DFT results

1. Sn3Ge (space group P-4m2): PET-MAD-S 1.6 (machine-learned potential) atomic volume 32.3 Å³/atom
2. Hf3ZrTi2N6(100) slab (space group C2/m), slab thickness = 9.4 Å: DFT (PBEsol) work function φ 3.08 eV
3. TiCrN2 (space group P4/mmm): SevenNet-0 (machine-learned potential) (remark: without LO-TO splitting) highest Γ-point phonon frequency 349 cm-1
4. Mg2SiO4 (space group P-3m1), Na substituting for Mg (site 1 of 2), 12.5% Na substitution: RPBE+D4 total spin magnetic moment of the cell 1 μ_B, maximum local spin moment 0.122 μ_B
5. Si2CGe (space group Pmm2), Li substituting for Si (next to 2 Ge and 2 Si), 1 of 16 replaced: GFN1-xTB (tight binding) average DOS within approximately ±0.4 eV of the Fermi level 0.281 states/eV per atom
6. Sc2BiSbSe4Te2 (space group Cm), two-dimensional crystal, layer number N = 1: PBE+D3(BJ) reciprocal of the direction-averaged inverse hole effective mass 0.410 m₀
7. TiSnP2N6 (space group Imm2): DFT (PBE) B_0 161 GPa
8. PbGeO4(010) slab (space group Cmmm), slab thickness = 10.3 Å: DFT (PBE) mean NN distance 1.982 angstrom, film thickness t from the outermost nuclear positions 9.292 angstrom, min. internuclear distance 1.855 angstrom
9. ordered GaP0.8As0.2(100) slab (space group Imm2), slab thickness = 7.9 Å: DFT (PBE) calculated smallest valence-to-conduction band gap at the same k-point 1.265 eV; vs measured: GaP0.8As0.2 (alloy, F-43m): smallest direct gap = 2.44 eV (polycrystal, 1e+17 carriers per cm³, 300 K, electroreflectance)
10. FeNi (space group P-6m2): PET-OMat-S (machine-learned potential) atomic volume 11.2 Å³/atom; vs measured: FeNi (P4/mmm): volume = 11.49 Å³/atom (diffraction)
11. In2Ga3Sb5 (space group Imm2), (100) surface, 8.9 Å film: DFT (PBEsol) γ_surf 0.50 J m-2
12. MgS2 (space group R-3m): DFT (PBE) atomic volume 21.0 Å³/atom